With r2SCAN, we obtain for CaMgPd (space group Pnma) a magnetic moment of 0.00 Bohr magnetons per atom.
With r2SCAN, we obtain for tetrachlorodiphosphine (space group P2₁/c) a r2SCAN electronic dielectric constant of 3.71.
Calculations on Fe₇Al₁₂ (space group P-1) with PBEsol yield a ΔEf of -0.31 eV per atom.
Calculations on Hf₄BN₃ (space group Pm-3m) with r2SCAN yield a ΔEf of -1.67 eV per atom.
Calculations on Cs₂MnS₂ (space group Ibam) with r2SCAN yield a ρ of 3.88 g cm⁻³, a signed distance to the hull of all other phases (positive above) of -41 meV per atom and a cohesive energy of 3.44 eV per atom.
Calculations on Sr2ZnTeO6 (space group I4/m) with r2SCAN yield a ρ of 6.14 g cm⁻³, a signed distance to the hull of all other phases (positive above) of 6 meV per atom and a cohesive energy of 4.67 eV per atom.
With AFQMC on the volume (with the RPA's size correction), we obtain for K₂Na₂ZnP₂ (space group R-3m) an auxiliary-field QMC bulk modulus B of 19.9 GPa, a V_AFQMC of 29.44 Å³/atom and a ΔV/V (AFQMC − DFT) of -0.2 %.
Calculations on the (010) surface of Th3B2N3 (space group Cmmm) with r2SCAN+rVV10 yield an E_surf of 1.38 J/m².
With r2SCAN, we obtain for Ti₃MoB₄ (space group Pm) a V/N of 10.4 Å³/atom.
With PBEsol+DMFT at 600 K with U = 5.6 eV and a fixed double counting, paramagnetic, we obtain for Fe₅Co₆Si (space group Immm) (u: 5.6, double counting: fixed, bands: pbesol, kelvin: 600) a gap in the paramagnetic DMFT spectral function of 0.0 eV, a largest persistent on-site moment along one axis in the paramagnetic DMFT solution of 2.47 μ_B and a max. local √⟨m_z²⟩ (DMFT) of 2.72 μ_B.
Calculations on A15 Mo₃Ge (space group Pm-3n) with r2SCAN yield a ΔEf of -0.15 eV per atom. Experiment gives it a formation enthalpy of -21 kJ/mol.
With r2SCAN, we obtain for SrFe2OSe2 (space group Pmmn) a V/N of 20.7 Å³/atom.
Calculations on chromium tetraboride (space group Im-3m) with r2SCAN yield a ρ of 3.37 g cm⁻³, a signed distance to the hull of all other phases (positive above) of 983 meV per atom, a cohesive energy of 4.94 eV per atom and a N(EF) of 0.08 per eV per atom. Experimentally, CrB4 (Pnnm) has a density of 4.25 g/cm³ (theoretical density).
Calculations on Co2As (space group Amm2) with r2SCAN yield a maximum local magnetic moment of 1.62 μ_B, a net magnetization of 0.00 T, a magnitude of the spin polarization at the Fermi level of 0.00 % and an energy change from FM to the most stable non-FM ordering of -16 meV per magnetic atom.
With HSE06+D3, we obtain for CuGa₃As₂Te₂ (space group P-4m2) a magnetic moment of 0.00 Bohr magnetons per atom.
With PBEsol, we obtain for Ni₃Sn₄ (space group C2/m) a V/N of 17.5 Å³/atom. Experiment gives it a volume of 17.86 Å³/atom (diffraction).
With r2SCAN+rVV10, we obtain for the (11-23) surface of SrAuP (space group P63/mmc) an E_surf of 0.99 J/m².
Calculations on Zr₁₅VO₃₂ (space group P1) with r2SCAN+U yield a V/N of 11.7 Å³/atom.
Calculations on B2 IrAl (space group Pm-3m) with r2SCAN+DMFT at 600 K with a fixed double counting, paramagnetic yield a gap in the paramagnetic DMFT spectral function of 0.0 eV, a ratio of the DMFT effective mass to the band mass of 1.10, a γ_DMFT per f.u. of 0.8 mJ/(mol K²), an instantaneous local moment (DFT+DMFT) of 1.183 μ_B and a local magnetic moment at long times in dynamical mean-field theory of 0.00 μ_B.
Calculations on RbBa2I5 (space group P21/c) with r2SCAN yield a G-modulus of 8 GPa and a tensile modulus of 19 GPa.
Calculations on Bi₃In₂Se₇I (space group Pnma) with r2SCAN+rVV10 yield a G-modulus of 15 GPa and a tensile modulus of 38 GPa.
With r2SCAN, we obtain for YTiSi (space group P4/nmm) a maximum local magnetic moment of 0.70 μ_B, a net magnetization of 0.09 T, a magnitude of the spin polarization at the Fermi level of 31 % and an energy change from FM to the most stable non-FM ordering of 38 meV per magnetic atom.
Calculations on monoclinic ScOF (space group P21/c) with r2SCAN yield a V/N of 11.4 Å³/atom. Experimentally, ScOF (P21/c) has a volume of 11.46 Å³/atom (diffraction).
Calculations on FeCo₅Ga₂ (space group I4/mmm) with r2SCAN yield a G-modulus of 92 GPa and a tensile modulus of 235 GPa.